Simulation summary

- rhombohedral GeSi$_{7}$C$_{2}$ (R3m), -3% equibiaxial strain in (0001): AM05 electronic density of states near the Fermi level (within about 0.2 eV) 0.180 states/eV per atom
- CdRhPdZn (F-43m): DFT (PBEsol) elastic stiffness constant C$_{44}$ 78.19 GPa, Poisson's ratio (Hill) 0.349, longitudinal sound velocity v$_{l}$ (polycrystalline) 4.717 km s⁻¹, shear sound speed (polycrystalline) 2.271 km s⁻¹, Debye temperature derived from elastic moduli 308.9 K
- trigonal BaCaAg$_{2}$As$_{2}$ (P$\bar{3}$m1), +1% equibiaxial strain in (11$\bar{2}$0): r2SCAN+SOC E$_{strain}$ 1.588 meV atom⁻¹, average in-plane stress (tensile positive) 1.005 GPa
- Ti2Ni (I4/mmm), +1.2% biaxial strain in the (001) plane: DFT (PBEsol) min. optical phonon freq. at Γ (imag. as negative) 175.7 1/cm
- orthorhombic Zr$_{2}$Si$_{3}$ (Fdd2): vdW-DF-cx (remark: doubtful: it includes the strain energy of another functional's geometry) formation energy -0.69 eV atom⁻¹
- rhombohedral Ge$_{2}$Ga$_{2}$Se$_{5}$ (R3m): DFT (LDA) electronic density of states near the Fermi level (within about 0.2 eV) 0.189 states/eV per atom
- tetragonal Al$_{2}$At$_{3}$ (I4$_{1}$/amd), with the lattice vectors of Tl$_{2}$At$_{3}$: DFT (PBEsol) average nearest-neighbor distance ⟨d$_{NN}$⟩ 3.343 angstrom, Al-site bond length averaged over the 11 nearest neighbours 3.864 angstrom
- YRh (P63/mmc): optPBE-vdW atomic volume 22.5 A^3/atom; vs observed: YRh (Pm-3m): volume 19.77 Å³/atom (diffraction)